First-principles data

As measured, unstrained O2Ti (P42/mnm) has a highest zone-centre phonon of 828 cm⁻¹ (300 K, polarised Raman). Within GFN1-xTB (tight binding), brookite O2Ti (+3% equibiaxial strain in (100), other strain components zero) (remark: without LO-TO splitting) is found to have a highest Γ-point phonon frequency of 683 cm^-1.
Within PET-OMat-S+D3(BJ) (machine-learned potential), monoclinic Cl8ScTa (P2) (remark: without LO-TO splitting) is found to have a highest Γ-point phonon frequency of 408 cm^-1.
Within CHGNet 0.3.0 (machine-learned potential), rhombohedral AlAsBN (R3m) (-2.25% equibiaxial strain in (0001), other strain components zero) (remark: without LO-TO splitting) is found to have a highest Γ-point phonon frequency of 565 cm^-1.
Within PBE, trigonal CaNb2O9Sr3 (P-3m1) (remark: without LO-TO splitting) is found to have a highest Γ-point phonon frequency of 833 cm^-1.
Within PBE, cubic Au3Cd (Pm-3m) (remark: without LO-TO splitting) is found to have a highest Γ-point phonon frequency of 132 cm^-1.
Within PBE, orthorhombic TiW (Cmmm) ((010) biaxial strain, ε = -0.8%) (remark: without LO-TO splitting) is found to have a highest Γ-point phonon frequency of 237 cm^-1.
Measurements on AlN (F-43m) find a highest zone-centre phonon of 646 cm⁻¹ (film, infrared spectroscopic ellipsometry). Within PBE, zincblende AlN (remark: without LO-TO splitting) is found to have a highest Γ-point phonon frequency of 643 cm^-1.
Experiment gives unstrained F2Pb (Fm-3m) a highest zone-centre phonon of 257 cm⁻¹ (300 K, Raman scattering). Within PBEsol, cotunnite-type F2Pb ((001) biaxial strain, ε = +2.4%) (remark: without LO-TO splitting) is found to have a highest Γ-point phonon frequency of 344 cm^-1.
Within PBE+D3(BJ), InGa3Se3S (P3m1) (+0.5% uniaxial strain along [0001]) (remark: without LO-TO splitting) is found to have a highest Γ-point phonon frequency of 300 cm^-1.
Within PET-OMat-S (machine-learned potential), hexagonal Co2Hg9K (P6/mmm) (remark: without LO-TO splitting) is found to have a highest Γ-point phonon frequency of 198 cm^-1.
Within PBE+D3(BJ), 1T-NiTe2 (P-3m1) (uniaxial strain ∥ [0001]: -3%, transverse dimensions constant) (remark: without LO-TO splitting) is found to have a highest Γ-point phonon frequency of 229 cm^-1.
Within SevenNet-l3i5 (machine-learned potential), monoclinic CrO4Se (C2/c) (remark: without LO-TO splitting) is found to have a highest Γ-point phonon frequency of 838 cm^-1.